| formula | space group | case | method | remark | result | lab value |
|---|---|---|---|---|---|---|
| SnSi₂CGe₂ | Imm2 | strained +3% in shear between [001] and [100] | GGA-PBEsol | - | average nearest-neighbor distance 2.221 Å; shortest Sn–X distance (X in the first shell) 2.263 Å; maximum first-shell bond length around tin 2.263 Å | - |
| Ga₃AlN₂As₂ | Cmm2 | - | GGA-PBEsol | - | DOS within ~0.2 eV of E_F 0.134 states/eV per atom | - |
| rock-salt HfC | Fm3̄m | - | optB86b-vdW | without LO-TO splitting | top zone-centre optical mode 438 cm-1 | - |
| Mg₂CdZn₃O₆ | Cm | -0.5% biaxial strain parallel to (001) | GGA-PBEsol | - | atomic volume 12.4 A^3/atom | - |
| quartz (SiO₂) | P3₂21 | - | non-SCC DFTB (tight binding) | without LO-TO splitting | top zone-centre optical mode 1178 cm-1 | highest zone-centre phonon = 1157 cm⁻¹ (1.5 K, infrared reflectivity fit) |
| Li2MnNbO4 | Imma | +0.75% biaxial strain in the (010) plane | GGA-PBE | - | cell parameter a 5.913 Å; length of lattice vector b 6.125 Å; unit-cell edge length c 9.025 Å; mass per unit volume 4.587 g/cc; average nearest-neighbor distance 2.086 Å; shortest O–X distance (X in the first shell) 2.013 Å | - |
| Rb4PtPdF12 | R-3m | at 6 GPa | GGA-PBE | - | atomic volume 15.3 A^3/atom | - |
| ordered Sc₀.₇₅In₀.₂₅N | C2/m | - | GGA-PBE | - | atomic volume 11.9 A^3/atom | - |
| ordered Ga₀.₅Al₀.₅Sb | C2/m | -2% biaxial strain parallel to (001) | GGA-PBE | doubtful | strain energy 7.170 meV/atom | - |
| InGa₃As₂Sb₂ | Pm | -1% biaxial strain parallel to (001) | PET-OMat-S (machine-learned potential) | - | strain energy 1.838 meV/atom; avg. in-plane stress (+ = tension) -1.028 GPa | - |
| inverse perovskite LiBaF₃ | - | - | DFT-LDA | - | wavenumber of the lowest-lying optical phonon at the Brillouin zone centre (negative if imaginary) 153.4 cm-1; average high-frequency dielectric constant 2.727; static refractive index n(0) averaged over directions 1.651; birefringence (n_e − n_o) 0.000 | refractive index = 1.544 (powder, at 589 nm, grain immersion) |
| ordered Ge₀.₂₅Si₀.₇₅O₂ | C2/m | - | PET-OMAD-S+D3(BJ) (machine-learned potential) | - | atomic volume 8.1 A^3/atom | - |
| CaGa4O7 | C2/c | - | GGA-PBE | - | m_e* 0.36 mₑ | - |
| YAlO3 | R32 | at 2 GPa | HSE | - | theoretical minimum vertical band gap 6.069 eV | - |
| Pb₂ZrTiO₆ | Pmm2 | +3% biaxial strain parallel to (001) | SevenNet-0 (machine-learned potential) | doubtful: the cells may differ in a second way, such as a distortion that only some of them made, so their differences needn't come from the stated change | strain energy 4.515 meV/atom | - |
| Cu₃Zn | R3̄m | - | PET-OMat-S (machine-learned potential) | - | formation energy per atom -0.03 eV per atom | Cu3Zn (phase not stated): formation enthalpy = -30.1 kJ/mol, or -0.0781 eV/atom (298 K) |
| Pb₃ZrHf₂O₉ | P4/mmm | - | HSE | - | theoretical minimum vertical band gap 3.515 eV | - |
| ordered W₀.₇₅Mo₀.₂₅Se₂ | P6̄m2 | - | r2SCAN+rVV10 | - | formation energy per atom -0.65 eV per atom | - |
| AlBNP | P3m1 | -2% biaxial strain in the (0001) plane | GGA-PBEsol | doubtful | average high-frequency dielectric constant 7.535; static refractive index n(0) averaged over directions 2.745 | - |
| InAlB₂N₄ | P3m1 | - | r²SCAN | - | m_e* 0.52 mₑ | - |
| CaBiS₂F | P4/nmm | - | HSE06@PBE | - | theoretical minimum vertical band gap 1.160 eV | - |
| ScYAl2As4 | I4/mmm | - | GGA-PBEsol | - | formation energy per atom -0.73 eV per atom | - |
| 3C-SiC | F-43m | - | PET-OMat-S (machine-learned potential) | - | atomic volume 10.5 A^3/atom | volume = 10.35 Å³/atom (diffraction) |
| InAgO | Cmme | - | GGA-PBEsol | - | atomic volume 17.9 A^3/atom | - |